Simulation summary

1. γ-Nb4N3, +3% (001) biaxial strain: r2SCAN+rVV10 density of states within about 0.2 eV of the Fermi level 0.398 states/eV per atom
2. TaNbW5Mo [R3m]: DFT-r2SCAN lattice constant a 4.525 Å, lattice constant c 22.14 Å, density 16.36 g/cm³, mean distance to the nearest neighbour 2.739 Å, shortest distance from Nb to its first shell of neighbours 2.762 Å, longest distance from Nb to its first shell of neighbours 2.816 Å
3. YPb2TaO6 [P4/mmm], pressure: 12 GPa: mBJ computed band gap 2.67 eV
4. geikielite (MgTiO3) [R-3], -2% (0001) biaxial strain: WC computed band gap 3.53 eV [measured: unstrained MgTiO3 (geikielite, R-3): band gap 3.7 eV]
5. SrZrTe6, sheet, strained +2.4% along both in-plane axes: DFT-PBEsol (remark: doubtful) energy relative to the unstrained cell 14.63 meV/atom
6. RuAl [P213]: DFT (LDA) density of states within about 0.2 eV of the Fermi level 0.740 states/eV per atom
7. BaSrAu10 [P6/mmm], +1.6% axial strain in the [0001] direction: DFT-r2SCAN density of states within about 0.4 eV of the Fermi level 0.333 states/eV per atom
8. YNbO4 [Cmmm]: DFT-PBEsol hole mass (harmonic mean over directions) 2.228 m_e
9. Al2NP [P3m1], +4.5% shear strain between [0001] and [1-100]: PET-OMat-S (machine-learned potential) (remark: without LO-TO splitting) top optical phonon 625 cm⁻¹
10. VTaC2 [P2/m]: DFT-PBE density 10.41 g/cm³, mean distance to the nearest neighbour 2.117 Å, lattice constant a 5.319 Å, lattice constant b 3.064 Å, lattice constant c 7.512 Å, β of the conventional cell 90.24 °
11. berndtite (SnS2) [P-3m1], -2.4% (0001) biaxial strain: PBE+D3(BJ) (remark: without LO-TO splitting) top optical phonon 352 cm⁻¹ [measured: unstrained SnS2 (P-3m1): highest zone-centre phonon 339 cm⁻¹ (single crystal, room-temperature far-infrared reflectivity)]
12. YPtBi [F-43m], -1.5% biaxial strain in the (111) plane: DFT-HSE06 computed band gap 0.00 eV
13. Ga3Al3P4As2 [Pmm2], +2% axial strain in the [010] direction: GW (G0W0 from PBE) computed band gap 1.92 eV
14. In4NSb3 [P-4m2]: DFT (LDA) density of states within about 0.2 eV of the Fermi level 0.214 states/eV per atom
15. CSi7 [P3m1]: DFT-PBEsol energy of formation 0.23 eV per atom
16. Zn2SeTe [P3m1]: DFT-PBEsol bulk modulus 56 GPa